| formula | space group | case | method | remark | result | experimental value |
|---|---|---|---|---|---|---|
| Ca₂Rh₃P | R3̄m | - | HSE06 | - | electronic DOS in a window of about ±0.2 eV centered on the Fermi energy 0.381 states/eV per atom; Voigt–Reuss–Hill shear modulus 54.73 GPa; Young's modulus (Voigt–Reuss–Hill average) 144.5 GPa; elastic stiffness coefficient c11 229.9 GPa; elastic stiffness coefficient c12 74.99 GPa; elastic stiffness coefficient c13 91.93 GPa | - |
| MgHg₃SeTe₂S | Pm | - | GGA-PBEsol | without LO-TO splitting | ω_max(Γ) 338 cm-1 | - |
| CoCu₂In₂ | P3m1 | under 8 GPa | HSE06 | doubtful | volume 16 Å³/atom | - |
| Sn3Pb2Si3 | P3m1 | - | r²SCAN | - | density 5.818 g cm⁻³; mean nearest-neighbor separation 2.641 Å; a-axis length 4.400 Å; lattice constant c 14.55 Å; mean bond length between the Pb site and its 4 nearest neighbours 2.726 Å | - |
| MgAg₂SnSe₄ | P4̄2m | - | r²SCAN | - | lowest zone-centre optic mode frequency (negative when imaginary) 13.09 cm-1 | - |
| V₅Al | Cmmm | under 5 GPa | r²SCAN | - | volume 13 Å³/atom | - |
| LiLa₂CuO₂Se₂ | P4̄m2 | - | ωB97X | - | calculated electronic band gap 7.9 eV | - |
| Ba₂SrCaS₄ | P2/m | - | PET-MAD-S 1.6+D3(BJ) (machine-learned potential) | without LO-TO splitting | ω_max(Γ) 257 cm-1 | - |
| Fr2RbH3 | I4/mmm | -1% biaxial strain in the (100) plane | r²SCAN | - | lowest zone-centre optic mode frequency (negative when imaginary) 22.82 cm-1; average ε_∞ 3.054; long-wavelength index of refraction (isotropic average) 1.748 | - |
| ordered Al₀.₂₅In₀.₇₅N | P4̄3m | - | mBEEF | - | volume 14 Å³/atom | - |
| KAgZrF6 | P312 | at 20 GPa | r²SCAN | - | density 5.164 g cm⁻³; mean nearest-neighbor separation 2.066 Å; shortest Ag–neighbor distance in the first coordination shell 2.315 Å; longest Ag bond length in the first coordination shell 2.315 Å; volume change -31.66 % | - |
| W₃Fe₅ | P4/mmm | - | HSE06 | - | magnetic moment per atom 1.4 Bohr magnetons per atom | - |
| Ga₂MoWO₈F₂ | P4̄m2 | uniaxially strained by +0.8% along [100] | r²SCAN | - | strain energy 0.491 meV atom⁻¹; applied uniaxial stress (σ > 0 for tension) 1.508 GPa | - |
| chromium phosphide | Cmcm | - | GGA-PBEsol | without LO-TO splitting | ω_max(Γ) 512 cm-1 | - |
| Mg₂Cd₄TeSSe₄ | C2/m | (001) in-plane biaxial strain of -0.75% | N12 | - | strain energy 1.062 meV atom⁻¹; average in-plane stress (tensile positive) -0.827 GPa | - |
| TiO2(B) | C2/m | +1.5% uniaxial strain along [001] | r²SCAN | - | ε(0) 29 | unstrained TiO2 (phase not stated): static permittivity = 100 (same at 1 MHz) |
| TaTiMo2 | Cmmm | - | PET-OMat-S (machine-learned potential) | - | lowest zone-centre optic mode frequency (negative when imaginary) 74.77 cm-1 | - |
| L10 VPt | - | uniaxially strained by -2% along [001] | r²SCAN | - | a-axis length 2.698 Å; lattice constant c 3.808 Å; density 14.74 g cm⁻³; mean nearest-neighbor separation 2.695 Å; shortest Pt–neighbor distance in the first coordination shell 2.695 Å; longest Pt bond length in the first coordination shell 2.698 Å | unstrained VPt (P4/mmm): a = 2.694, c = 3.88 Å (diffraction) |
| PdAg₇ | Fm3̄m | - | MS-PBEl | - | E_form 0.0 eV/atom | - |
| CaZrN₂ | R3̄m | under 8 GPa | WC | - | volume 13 Å³/atom | - |
| Ca₄N₂ClI | P6̄m2 | - | HSE06 | - | calculated electronic band gap 3.5 eV | - |
| Ta₆V₂CrCo₃ | Immm | - | r²SCAN | doubtful | magnetic moment per atom 0.1 Bohr magnetons per atom | - |
| Al₂WO₆ | P3̄1m | (0001) in-plane biaxial strain of -1.2% | GGA-PBEsol | - | ε(0) 23 | - |
| SrZrAs₂O₈ | C2/m | - | LAK | - | calculated lowest direct bandgap 4.360 eV | - |
| niobium | Im3̄m | (001) in-plane biaxial strain of +1% | SevenNet-0 (machine-learned potential) | - | volume 18 Å³/atom | unstrained Nb (Im-3m): volume = 17.98 Å³/atom (diffraction) |
| Ba₃Ca₃Bi₂SbH₃ | R32 | - | SCAN+rVV10 | - | directionally averaged hole effective mass (harmonic mean) 0.778 m_e; mixing energy relative to BaCaBiH and BaCaSbH in the P6̄m2 structure 0.491 meV atom⁻¹ | - |
| TiVMo2O6 | R3 | - | SOGGA | doubtful: the run may have ended in a false, metastable or unconverged electronic or spin state | magnetic moment per atom 0.1 Bohr magnetons per atom | - |
| LaFI₂ | P6₃/mmc | - | PET-MAD-S 1.6+D3(BJ) (machine-learned potential) | - | lowest zone-centre optic mode frequency (negative when imaginary) 16.00 cm-1 | - |
| MgCaSe₂ | R3m | - | PET-OMat-S (machine-learned potential) | - | volume 31 Å³/atom | - |
| KCoO₂ | P4/nmm | - | MACE-MPA-0+D3(BJ) (machine-learned potential) | not the ground state | lowest zone-centre optic mode frequency (negative when imaginary) 93.26 cm-1 | - |
| Hg₂Zn₂STe₃ | Pm | - | Stillinger-Weber (force field) | - | Voigt–Reuss–Hill shear modulus 17.26 GPa; Young's modulus (Voigt–Reuss–Hill average) 46.99 GPa; Poisson's ratio ν_H in the Hill approximation 0.361; polycrystalline longitudinal sound velocity 3.381 km/s; polycrystalline shear wave velocity 1.576 km/s; Debye temperature from elastic wave velocities 173.4 K | - |
| BaInAlGe₂ | P3m1 | - | GGA-PBEsol | - | electronic DOS in a window of about ±0.2 eV centered on the Fermi energy 0.139 states/eV per atom; Voigt–Reuss–Hill shear modulus 25.32 GPa; Young's modulus (Voigt–Reuss–Hill average) 65.09 GPa; elastic stiffness coefficient c11 96.63 GPa; elastic stiffness coefficient c12 28.99 GPa; elastic stiffness coefficient c13 28.92 GPa | - |